DFT results

| crystal | space group | system | method | V/N [Å^3/atom] | experimental value |
|---|---|---|---|---|---|
| AlSc3Te6 | Cm, #8 | without spin polarization | r2SCAN+rVV10 | 31 | - |
| Mn6ZnO7 | R3, #146 | - | r2SCAN+U | 13 | - |
| Co2CaP2 | P4/nmm, #129 | - | r2SCAN | 14 | - |
| TiGeF6 | R-3 | - | r2SCAN | 17 | - |
| AlCo3Ce2H6 | R-3m, #166 | without spin polarization | r2SCAN | 10 | - |
| Rh2Co3Fe3 | R-3m, #166 | - | r2SCAN | 12 | - |
| SnZn3O5 | P6_3/mmc, #194 | without spin polarization | r2SCAN | 12 | - |
| Ni3CoScAs4 | P2_1/c, #14 | - | r2SCAN+rVV10 | 15 | - |
| CoPd5Si2 | P-1 | - | r2SCAN | 14 | - |
| ZrMgAs2Se6 | P-31m, #162 | - | r2SCAN+rVV10 | 23 | - |
| SrBi3 | Pm-3m | - | r2SCAN | 32 | - |
| B2TeS2 | Cmcm, #63 | - | r2SCAN+rVV10 | 25 | - |
| Y3N | R-3, #148 | - | r2SCAN | 24 | - |
| SnLa2O4 | P2_12_12_1, #19 | - | r2SCAN+rVV10 | 18 | - |
| Al2VLa | C2/m, #12 | - | r2SCAN | 21 | - |
| AlNiS2 | I2_12_12_1, #24 | - | r2SCAN | 18 | - |
| GaPd5Co2S2 | I4/mmm, #139 | - | r2SCAN | 14 | - |
| Pt2TiSc | P-1, #2 | - | r2SCAN | 17 | - |
| NbBi3O5 | P-1, #2 | - | r2SCAN+rVV10 | 17 | - |
| ZrAu2OSe4 | P2_1/m, #11 | - | r2SCAN+rVV10 | 21 | - |
| BeFeSi | Pnma, #62 | - | r2SCAN | 10 | - |
| V2PdMgO6 | C2/m, #12 | - | r2SCAN+U | 13 | - |
| AlIn2AsP2 | I-4m2, #119 | - | r2SCAN+rVV10 | 24 | - |
| B2O2S | Cm, #8 | - | r2SCAN+rVV10 | 15 | - |
| TiYGe | Pnma, #62 | - | PBEsol | 20 | TiYGe (P4/nmm): volume 20.85 Å³/atom (diffraction) |
| Zr2Mn5Sn3 | P4mm | - | r2SCAN | 20 | - |
| Be4HgSe5 | P-4m2, #115 | - | r2SCAN+rVV10 | 19 | - |
| Ti3CSb | Pnma, #62 | - | r2SCAN+rVV10 | 15 | - |
| Ti2ZrC | R-3m, #166 | - | r2SCAN | 16 | - |
| Ta6GeBi | P-1, #2 | - | r2SCAN | 20 | - |
| SnBiLaS5 | Pmc2_1, #26 | - | r2SCAN+rVV10 | 22 | - |
| V7LiAs8 | C2/m, #12 | - | r2SCAN | 16 | - |